| Crystal | Space group | System | Theory | Calculated minimum vertical gap between the valence and conduction bands [eV] | measured |
|---|---|---|---|---|---|
| brannerite-type V₂MgO₆ | C2/m | - | r2SCAN | 3.00 | - |
| CsCuS6 | P-1 | on the r2SCAN+rVV10 structure | r²SCAN0 | 2.86 | band gap 2.2 eV |
| CdCs₂Ge₃S₈ | P2₁2₁2₁ | - | HSE06+D3 | 3.42 | band gap 3.38 eV (orthorhombic) |
| ZnAl2O4 spinel | Fd-3m | on the r2SCAN structure | evGW0 | 7.61 | - |
| MgCs₂Ge₃Se₈ | P2₁2₁2₁ | - | r²SCAN0 | 3.55 | band gap 2.04 eV (orthorhombic) |
| Ti₃Na₂O₇ | P2₁/m | geometry optimized with r2SCAN | HSE06 | 4.85 | optical gap 3.7 eV (pristine, undoped, UV-vis diffuse reflectance) |
| CsH₂PO₄ | P2₁/m | - | B3LYP | 7.10 | - |
| Ca5(BO3)3F | Cm | - | r2SCAN | 4.91 | - |
| AuRbCl₄ | C2/c | cell and ions relaxed in r2SCAN+rVV10 | DD-RSH-CAM with spin-orbit coupling | 4.85 | - |
| carlinite (Tl₂S) | - | - | PBE0 | 2.29 | band gap 1.12 eV (anti-CdI2-type superstructure, optical absorption) |
| GdFeO3-type TiYO₃ | - | - | HSE06+D3 | 2.14 | band gap 1.0 eV (perovskite, Mott insulator) |
| Nb₃CuO₈ | P2₁/c | - | rVV10 | 0.84 | smallest direct gap 1.45 eV (powder, optical absorption edge) |